In the lab, Ti (P63/mmc) shows a C33 of 180.7 GPa (α, hexagonal close-packed, single crystal, 298 K, adiabatic), a C44 of 46.7 GPa (hcp) and a C66 of 35.2 GPa (single crystal). When alpha-Ti [P63/mmc] is calculated with r2SCAN0, the elastic modulus C33 is 271 GPa, the elastic modulus C44 is 86.1 GPa and the elastic modulus C66 is 82.4 GPa. In the lab, LuPO4 (I41/amd) shows a C33 of 382 GPa (Brillouin scattering), a C44 of 84.6 GPa (Brillouin scattering) and a C66 of 21.7 GPa (Brillouin scattering). When zircon-type lutetium(III) phosphate [I4₁/amd] is calculated with DFT-LDA, the elastic modulus C33 is 408 GPa, the elastic modulus C44 is 87.0 GPa and the elastic modulus C66 is 24.2 GPa. When InVO4 [Cmcm] is calculated with AM05, the elastic modulus C33 is 139 GPa, the elastic modulus C44 is 44.5 GPa and the elastic modulus C66 is 35.1 GPa. Experiment gives FeCO3 (R-3c) a C33 of 125 GPa (by Brillouin spectroscopy), a C44 of 41 GPa (by Brillouin spectroscopy) and a C66 of 59 GPa (give or take 3, by Brillouin spectroscopy). We ran HSE06+D3 on siderite (iron(II) carbonate) [R3̄c] (remark: D3 may have made this false) and found that its elastic modulus C33 is 148 GPa, its elastic modulus C44 is 41.8 GPa and its elastic modulus C66 is 55.5 GPa. Experimentally, SrF2 (Fm-3m) has a C44 of 31.28 GPa (fluorite, single crystal, 300 K, ultrasonic). When cubic strontium difluoride [Fm3̄m] is calculated with r²SCAN, the elastic modulus C33 is 129 GPa, the elastic modulus C44 is 33.9 GPa and the elastic modulus C66 is 33.9 GPa. We ran PBE+U on BaMn2P2 [I4/mmm] and found that its elastic modulus C33 is 78.4 GPa, its elastic modulus C44 is 16.0 GPa and its elastic modulus C66 is 33.2 GPa. When zinc-blende beryllium telluride is calculated with revPBE, the elastic modulus C33 is 92.6 GPa, the elastic modulus C44 is 47.8 GPa and the elastic modulus C66 is 47.8 GPa. Experiment gives TlCl (Pm-3m) a C44 of 7.6 GPa (single crystal). We ran PBE0 on CsCl-type thallium monochloride and found that its elastic modulus C33 is 42.6 GPa, its elastic modulus C44 is 6.4 GPa and its elastic modulus C66 is 6.4 GPa.